Calculated properties

r2SCAN run on ZrB3 [R-3m] finished: volume = 11.1 Å³ per atom
r2SCANh run on Si3P4S12 [I-43d] finished: volume = 26.3 Å³ per atom
r2SCAN+rVV10 run on RhTeI [R3m] finished: volume = 27.8 Å³ per atom
r2SCAN run on BaIn2 [Imma] finished: volume = 32.6 Å³ per atom
r2SCAN run on Pt2LiO3 [C2/m], spin polarisation off finished: volume = 13.2 Å³ per atom
r2SCAN run on InCuMg [Pnma] finished: volume = 18.4 Å³ per atom
r2SCAN run on Fe3Sc2As [P63/mmc] finished: volume = 14.9 Å³ per atom
PBE run on rock-salt ScSb [Fm-3m] finished: volume = 25.5 Å³ per atom [measured: volume = 25.14 Å³/atom (diffraction)]
PBE run on Fe2Cs2O3Cl2 [R32] finished: volume = 28.7 Å³ per atom
r2SCAN run on CuLuSe2 [P-421m] finished: volume = 22.0 Å³ per atom
r2SCAN run on MnKO4 [R-3m] finished: volume = 17.9 Å³ per atom [measured: MnKO4 (Pnma): volume = 16.20 Å³/atom (diffraction)]
r2SCAN+D3 run on AuHgSCl [Pbcm] finished: volume = 25.3 Å³ per atom
PBE run on HfIr [Cmcm] finished: volume = 18.1 Å³ per atom
r2SCAN run on Rh2LiB2 [Fddd] finished: volume = 13.4 Å³ per atom
r2SCAN+rVV10 run on ZnAc2Rb2Te5 [Cmcm] finished: volume = 40.8 Å³ per atom
r2SCAN+U run on TlBa2FeO5 [P4/mmm] finished: volume = 15.5 Å³ per atom
r2SCAN run on Ir3Hf3Ge2 [Cmcm] finished: volume = 17.5 Å³ per atom
r2SCAN+rVV10 run on RuV2 [I4/mmm] finished: volume = 13.1 Å³ per atom
HSE06 run on Lu2CaO2F4 [P-1] finished: volume = 12.0 Å³ per atom
r2SCAN run on PdRhEu2 [P21/m] finished: volume = 24.9 Å³ per atom
r2SCAN run on GaEuGe [P-3m1] finished: volume = 23.2 Å³ per atom [measured: GaEuGe (P63/mmc): volume = 23.68 Å³/atom (292 K, diffraction)]
r2SCAN run on La5Pb3Sb [P63/mcm] finished: volume = 34.3 Å³ per atom
r2SCAN run on ordered Li4Sn0.5Si0.5 [R3m] finished: volume = 16.9 Å³ per atom
r2SCAN run on Al3ZrC3 [P-6m2] finished: volume = 11.7 Å³ per atom